Simulation summary

r2SCAN+D3(BJ) run on GaInSeTe [R3m, #160] finished: a-axis lattice constant = 4.043 Å, length of lattice vector c = 50.74 Å
DFT (LDA) run on AgCa2 [I4/mcm, #140], (101)-oriented surface, film thickness 12.2 Å (remark: doubtful: it includes the strain energy of another functional's geometry) finished: specific surface energy = 0.80 J m-2
DFT-r2SCAN run on Ta2CaNaN4 [P2/m, #10] finished: density of states N(E) averaged over approximately EF ± 0.4 eV = 0.244 states/eV per atom, formation energy referenced to the R-3m phases of CaTaN2 and NaTaN2 = -10.83 meV atom⁻¹
r2SCAN+D3(BJ) run on VLiSi2O6 pyroxene, (110)-oriented surface, film thickness 12.5 Å finished: conduction band minimum below the vacuum level = 4.50 eV
DFT-HSE06 run on V2Sr3BaO8 [Amm2, #38] finished: magnetization M = 0.14 Bohr magnetons per atom
DFT-HSE06 run on BaV2F6 [P-31m], (10-11) surface, 14.3 Å film (remark: not the ground state) finished: average distance from each atom to its closest neighbor = 2.125 Å, slab thickness d between the centres of the outermost atoms = 13.21 Å, shortest interatomic contact = 2.019 Å
HISS run on Sr2OPo [P4/nmm, #129] finished: me* = 0.33 m_e
r2SCAN+rVV10 run on NbZnF6 [R-3, #148], (11-20)-oriented surface, film thickness 10.5 Å finished: ionization potential (IP) = 4.14 eV
MACE-MPA-0 (machine-learned potential) run on scrutinyite (plumbic oxide) finished: V/N = 14.4 A^3/atom; vs observed: volume = 13.49 Å³/atom (diffraction)
r2SCAN+SOC run on AuPtCa2 [P4/mmm, #123], In replacing Au (In_Au), substituted fraction x = 1/8 (remark: doubtful: it includes the strain energy of another functional's geometry) finished: substitutional energy = 0.82 eV
r2SCAN+rVV10 run on Mo2SeTe3 [C2/m] finished: a-axis lattice constant = 28.55 Å, cell parameter along the b axis = 3.485 Å, length of lattice vector c = 6.030 Å, mass density = 7.374 g/cm3, average distance from each atom to its closest neighbor = 2.629 Å, angle β between the conventional lattice vectors a and c = 101.2 °
DFT-HSE06 run on PtFe3 [I4/mmm, #139], (100)-oriented surface, film thickness 3.7 Å (remark: doubtful: it includes the strain energy of another functional's geometry) finished: specific surface energy = 1.91 J m-2
DFT-PBEsol run on vacancy-ordered double perovskite rubidium hexabromotitanate(IV), neutral Rb monovacancy (V_Rb), 36 atoms per supercell finished: maximum local spin moment = 0.036 μB
DFT-r2SCAN run on Zr3MgN [Cmcm, #63] finished: density of states N(E) averaged over approximately EF ± 0.4 eV = 0.604 states/eV per atom
N12 run on Sn3TiS4Se4 [Pm, #6], neutral S monovacancy (V_S) (site 1 of 4), 24-atom host supercell, chemical potentials taken from the elemental phases (remark: doubtful: it includes the strain energy of another functional's geometry) finished: energy of formation = 1.10 eV
vdW-DF3-opt2 run on NbPd4 [I4/m], (100) surface, 6.2 Å film finished: density of states N(E) averaged over approximately EF ± 0.2 eV = 0.942 states/eV per atom
DFT (LDA) run on CrMo, thin film exposing the (010) face, slab thickness ca. 11 Å, Miller indices {110} in the underlying cubic lattice, Ta substitution at the outermost Cr positions finished: work function Φ = 5.22 eV
PET-OMat-S (machine-learned potential) run on Al4Mn4SiGe3 [I4mm, #107] finished: isotropic aggregate VS = 3.388 km/s, elastic-constant Debye temperature TD = 459.9 K
optB88-vdW run on Co4Rh [R-3m, #166], (10-11)-oriented surface, film thickness 6.6 Å finished: work function Φ = 4.40 eV
DFT-PBEsol run on CuK4RbO2Se [P4/mmm, #123], neutral Cu monovacancy (V_Cu), 36-atom host supercell, chemical potentials taken from the elemental phases finished: energy of formation = 2.54 eV
DFT-PBEsol run on NaTl3Cu4Te2O12 [C2/m], Sb substituting for Cu, 1 in 8 (remark: not the ground state; doubtful) finished: calculated widest gap in the density of states around EF = 0.526 eV
r2SCAN+rVV10 run on Sc2C3N6 [C2/m, #12], neutral Sc monovacancy (V_Sc), 33-atom host supercell, chemical potentials taken from the elemental phases finished: energy of formation = 10.81 eV
DFT-HSE06 run on Ga2InRhSc4 [R-3m, #166], (11-20)-oriented surface, film thickness 11.8 Å finished: density of states N(E) averaged over approximately EF ± 0.2 eV = 0.379 states/eV per atom
rMS-RPBEl run on PdPt3Ba2Ge4 [P-4m2, #115], neutral Ba monovacancy (V_Ba), 30-atom host supercell, chemical potentials taken from the elemental phases (remark: doubtful: it includes the strain energy of another functional's geometry) finished: energy of formation = 3.47 eV
HSE06+D3 run on LiH2N [C2/c, #15], isolated sheet, 1L nanosheet finished: conduction band minimum below the vacuum level = 1.09 eV
N12 run on SrSn2Te3 [C2/m], (010) surface, 6.8 Å film finished: work function Φ = 4.59 eV
DFT-HSE06 run on ScGa2YN4 [Pmm2, #25] finished: a-axis lattice constant = 3.392 Å, cell parameter along the b axis = 6.813 Å, length of lattice vector c = 4.741 Å, mass density = 4.991 g/cm3, average distance from each atom to its closest neighbor = 2.036 Å, mean Sc–neighbor distance (4 nearest neighbors) = 2.082 Å
r2SCAN+D3(BJ)-ATM run on YSrO [C2/m, #12] finished: ΔEf = -2.09 eV/atom
r2SCAN+D3(BJ) run on SnHfSe4 [P2_1/m, #11], isolated sheet, 1L nanosheet finished: ionization potential (IP) = 6.14 eV
DFT-PBEsol run on AgAuCa6 [I4/mmm, #139], (100)-oriented surface, film thickness 13.0 Å finished: specific surface energy = 0.58 J m-2
DFT-PBEsol run on rubidium hexafluorobismuthate [R-3, #148], (11-20)-oriented surface, film thickness 11.7 Å finished: specific surface energy = 0.07 J m-2
DFT-PBEsol run on Co6IrCu2Ru6 [Cm, #8] (remark: not the ground state) finished: density of states N(E) averaged over approximately EF ± 0.4 eV = 1.341 states/eV per atom, spin polarization near EF = -12.22 %, maximum local spin moment = 1.349 μB, formation energy referenced to the R3m phases of Ru2IrCo2 and Ru2CuCo2 = 24.27 meV atom⁻¹